Ag2ZnSiS4 (Pc) by DFT-HSE06 => volume 21 Å³/atom
Ge7CF32 (I-43m) by DFT-r2SCAN => energy of formation -2.4 eV/atom
orthorhombic ZnGeN2 (#33) by r²SCANh => volume 11 Å³/atom; vs measured: volume 11.40 Å³/atom (diffraction)
monoclinic Mg2Si2As3P (#5) by DD-r²SCANH with spin-orbit coupling => excess of the least direct gap over the band gap by DD-r2SCANH 0.00 eV
orthorhombic GeSi3O8 (#71) by DFT-r2SCAN => energy of formation -2.6 eV/atom
orthorhombic Na5BaI7 (sodium barium iodide) (#63) by DFT-HSE06 => theoretical band gap 4.4 eV
LiSrP (P63/mmc) by DFT-HSE06 => theoretical least direct gap 2.17 eV, theoretical band gap with spin-orbit coupling 2.05 eV
monoclinic Sc3SiTe2 (#12) by r²SCAN, for its lowest face => surface energy 0.57 J/m², work function 3.67 eV
tetragonal LaFe9Ga4C (lanthanum iron gallium carbide) (#140) by DFT-r2SCAN => energy of formation -0.2 eV/atom
Sr2Rh2Cu (Immm) by DFT-r2SCAN => density 6.66 g/cm³, energy above competing phases 20 meV/atom, cohesive energy 3.89 eV/atom, states at Fermi level 0.43 per eV per atom
cubic PbCd6O8 (lead cadmium oxide) (#225) by DFT-r2SCAN => energy of formation -1.2 eV/atom
cubic Pb31FeSe32 (lead iron selenide) (#221) by r²SCAN+rVV10 => density 8.17 g/cm³, energy above competing phases 18 meV/atom, cohesive energy 3.57 eV/atom, states at Fermi level 0.00 per eV per atom